Computed values

Calculations on Zn6S4SeTe (P3m1) with Stillinger-Weber (force field) yield a mean atomic volume of 22.0 Å3/atom. Calculations on Pb₂ZrSnO₆ (Amm2) with DFT (r2SCAN) yield a mean atomic volume of 14.3 Å3/atom. With SevenNet-0 (machine-learned potential), we obtain for GaAlNSb (P-6m2) a lowest ω_opt(Γ) (< 0 if imaginary) of -285.7 cm^-1. Calculations on Ga4Al3N4P3 (Cm) with PBE+D4 yield a mean atomic volume of 14.4 Å3/atom. Measurements on MoO3 (Pnma) find a band gap of 2.9 eV (crystalline). Calculations on MoO3-II (P21/m) with PBE0@PBE yield a computed bandgap energy of 4.04 eV. Experimentally, LiAg3O2 (Ibam) has a = 5.974, b = 9.945, c = 5.694 Å (diffraction, on the paper's own axes) and a density of 7.04 g/cm³. With DFT-PBE, we obtain for LiAg₃O₂ (Ibam) a unit-cell edge length a of 6.065 Å, a b of 10.01 Å, a c of 5.733 Å, a ρ of 6.922 g/cm³, a mean nearest-neighbour distance of 2.098 Å and a minimum first-shell distance around O of 2.051 Å. Calculations on a sheet of Zr2Se3S with DFT (LDA) yield an ionization energy of 5.80 eV. Calculations on PbTi₂ZrO₆ (I-42m) with MACE-MPA-0 (machine-learned potential) yield a lowest ω_opt(Γ) (< 0 if imaginary) of -193.8 cm^-1. With PET-MAD-S 1.6 (machine-learned potential), we obtain for Al₃PAs₂ (I-4m2) an E_form of -0.65 eV atom⁻¹. With DFT-PBE, we obtain for Hf3TiS8 (Pmm2) a transverse wave speed c_T in a polycrystalline solid of 1.514 km s⁻¹ and a Debye temperature from elastic constants of 167.4 K. With AM05, we obtain for LaPbAlTiO₆ (P4/nmm) (remark: doubtful: it includes the strain energy of another functional's geometry) an E_form of -2.95 eV atom⁻¹. With DFT-PBEsol, we obtain for BiInGa2O6 (R3) a hole conductivity effective mass (directional harmonic mean) of 1.801 m_0. Calculations on tetragonal PdO (P4₂/mmc) with DFT-PBEsol yield a Hill shear modulus of 36.05 GPa, a Young's modulus (Voigt–Reuss–Hill average) of 101.5 GPa, an elastic modulus C11 of 239.8 GPa, an elastic modulus C12 of 109.0 GPa, an elastic modulus C13 of 172.1 GPa and an elastic modulus C33 of 348.1 GPa. When In0.5Ga0.5N (alloy, wurtzite, P63mc) is measured, the band gap is 1.75 eV (film, 295 K, optical absorption). With PBEsol+D3(BJ), we obtain for GaInN₂ (R-3m) (-3.6% biaxial strain in the (0001) plane, other dimensions held) a computed bandgap energy of 0.87 eV. Calculations on CaCdSn6S8 (P-42m) with DFT (r2SCAN) yield an E_form of -0.42 eV atom⁻¹. Measurements on CoP3 (Im-3) find a = 7.707 Å (skutterudite, 298 K) and a density of 4.407 g/cm³ (x-ray). With DFT-PBE, we obtain for CoP3 (Im-3) a unit-cell edge length a of 7.718 Å, a ρ of 4.388 g/cm³ and a mean nearest-neighbour distance of 2.222 Å.